Task: estimate the PBE0 result for AgHg2InSe4 [C2] (remark: doubtful: it includes the strain energy of another functional's geometry).
Answer: ΔE vs. I-42m order 3.549 meV/atom

Q: What does DFT (r2SCAN) give for Mn3Cu [No. 59] (remark: doubtful: it includes the strain energy of another functional's geometry)?
A: The formation enthalpy is 0.3 eV/atom.

Q: What does hybrid DFT (HSE06) give for Sn2Ge3C [No. 156]?
A: The formation enthalpy is 0.5 eV/atom.

Task: estimate the DFT (r2SCAN) result for TiZr5C6 [C2/m].
Answer: volume per atom 13 Å³ per atom

Task: estimate the DFT (PBEsol) result for Hf3Zr3GeSi2 [No. 189].
Answer: mean density of states in a window of roughly ±0.2 eV centred on EF 0.602 states/eV per atom, polycrystalline shear modulus in the Voigt-Reuss-Hill approximation 74.56 GPa, VRH Young's modulus 189.6 GPa, second-order elastic constant C11 237.0 GPa, second-order elastic constant C12 89.14 GPa and second-order elastic constant C13 100.6 GPa

Task: estimate the DD-RSH-CAM result for Y3GaO6 [Cmc21].
Answer: calculated minimum direct band gap 6.833 eV and optical transition energy (median) 12.29 eV
Experimentally, it has a band gap of 5.49 eV (powder, UV-visible absorption).

Q: What does hybrid DFT (HSE06) give for MgSiO3 [No. 14] (+1% biaxial strain in the (100) plane)?
A: The volume per atom is 11 Å³ per atom.
When unstrained MgSiO3 (Pbca) is measured, the volume is 10.39 Å³/atom (diffraction).

Q: What does DFT-LDA give for La2Pd4GeSb3 [No. 115] (remark: doubtful: it includes the strain energy of another functional's geometry)?
A: The formation enthalpy is -0.9 eV/atom.

Q: What does DFT (PBEsol) give for CsRbNa2SeS [No. 25] (remark: doubtful: it relaxed to a cell whose proportions differ from the given one's by over 8%)?
A: The ΔE vs. Imm2 order is 1.617 meV/atom.

Task: estimate the hybrid DFT (HSE06) result for Ga6AlP6As [No. 160].
Answer: calculated minimum direct band gap 2.283 eV

Q: What does r2SCAN+D3(BJ) give for AgSbS16F6 [No. 15] (at 2 GPa)?
A: The lattice parameter a is 16.52 Å, the unit-cell edge length b is 7.616 Å, the unit cell dimension c is 15.12 Å, the mass per unit volume is 3.066 g/cm^3, the average distance from each atom to its closest neighbor is 2.026 Å and the smallest first-neighbour distance of antimony is 1.889 Å.
Experiment gives AgSbS16F6 (C2/c) a = 17.535, b = 7.846, c = 15.675 Å (single crystal, single-crystal X-ray diffraction, on the paper's own axes).

Q: What does DFT (PBEsol) give for Co5Pt4 [I4/mmm] (remark: doubtful: two programs disagree under PBEsol)?
A: The 589 nm extinction coefficient is 4.838.